Simulation summary

YNbO4 (P-4m2, no. 115), P = 15 GPa by PBEsol (remark: doubtful) → electron effective mass 0.56 m_0
MgZnSe2 (P4/mmm), +2.25% shear strain between [110] and [001] by PBEsol → strain-induced change in total energy 1.259 meV/atom, shear stress component 0.889 GPa
Sb2Te3 (R-3m, no. 166), (0001)-plane biaxial strain: -3% by PBE+D3(BJ) → mean in-plane stress (negative in compression) -2.021 GPa
Zr4TiO10 (R-3m, no. 166) by SevenNet-l3i5 (machine-learned potential) (remark: without LO-TO splitting) → top zone-centre optical mode 642 cm⁻¹
Sn4Ge7Si (P3m1, no. 156) by r2SCAN+rVV10 (remark: doubtful: it includes the strain energy of another functional's geometry) → ΔHf 0.11 eV atom⁻¹
Sr2TiSnO6 (P4/mmm, no. 123) by PW91 → ΔHf -2.77 eV atom⁻¹
ScBiAl2O6 (R3), +1% biaxial strain in the (0001) plane by PBE → lattice constant a 5.325 Å, lattice parameter c 13.29 Å, crystallographic density Dx 6.164 g cm⁻³, average nearest-neighbour interatomic distance 1.983 Å, smallest first-neighbour distance of oxygen 1.897 Å, longest O bond length in the first coordination shell 2.359 Å
CrP (P6_3/mmc, no. 194) by r²SCAN → magnetic moment 1.44 μB per atom
Pb2ScTaO6 (Pmm2, no. 25) by PBE → ΔHf -2.36 eV atom⁻¹
GaSbTe3, freestanding sheet by HSE06 → calculated energy gap 0.00 eV
dolomite-type MgCdC2O6, +1.8% shear, axes [1-100] and [0001] by GLLB-SC → calculated minimum direct band gap 6.847 eV
PbSb2O6-type SrSb2O6 (P-31m) by PBE → lattice constant a 5.353 Å, lattice parameter c 5.464 Å, crystallographic density Dx 5.230 g cm⁻³, average nearest-neighbour interatomic distance 2.084 Å, smallest first-neighbour distance of antimony 2.022 Å, longest Sb bond length in the first coordination shell 2.022 Å [experimental value: a = 5.272, c = 5.366 Å]
PbHfO3 (I4/m, no. 87), (001)-plane biaxial strain: +1% by PBEsol → directionally averaged hole effective mass (harmonic mean) 1.125 m_0, strain-induced change in total energy 0.271 meV/atom, mean in-plane stress (negative in compression) 0.555 GPa
NbReS2Se2 (P3m1) by LDA → mean density of states in a window of roughly ±0.2 eV centred on EF 0.716 states/eV per atom
zinc-blende AlP by GW (G0W0 from PBE) → calculated energy gap 2.39 eV [experimental value: band gap 2.49 eV (zincblende, 0 K, indirect)]
Pt2Sb3 (P6_3/mmc, no. 194) by PET-OMAD-S (machine-learned potential) → volume per atom 22.3 Å^3/atom
In2AlP3 (Cc, no. 9) by r2SCAN+rVV10 (remark: doubtful: it includes the strain energy of another functional's geometry) → ΔHf -0.47 eV atom⁻¹
C15 CaAl2, (001)-plane biaxial strain: +1% by PBEsol → mean density of states in a window of roughly ±0.2 eV centred on EF 0.458 states/eV per atom, strain-induced change in total energy 1.757 meV/atom, mean in-plane stress (negative in compression) 1.314 GPa
Ga3P2As (P3m1, no. 156), (0001)-plane biaxial strain: +1.6%, cell clamped out of plane by PBEsol → average nearest-neighbour interatomic distance 2.386 Å, smallest first-neighbour distance of phosphorus 2.364 Å, longest P bond length in the first coordination shell 2.406 Å
Ga5AlN2P4 (Cm, no. 8), under uniaxial strain of -1% in the [010] direction by PBEsol → calculated energy gap 0.21 eV
Cd4SeTe3 (Cm, no. 8), (100)-plane biaxial strain: +2.4% by Stillinger-Weber (force field) → volume per atom 33.3 Å^3/atom
half-Heusler MgCuSn by MS2 → mean density of states in a window of roughly ±0.2 eV centred on EF 0.333 states/eV per atom, avg. Fermi velocity vF 10.21 10⁵ m/s
ScInSi2O7 (C2, no. 5) by PBEsol → directionally averaged hole effective mass (harmonic mean) 2.394 m_0
HfZr2TiO8 (Cmm2, no. 35), (001)-plane biaxial strain: -3% by HSE06 → calculated energy gap 4.39 eV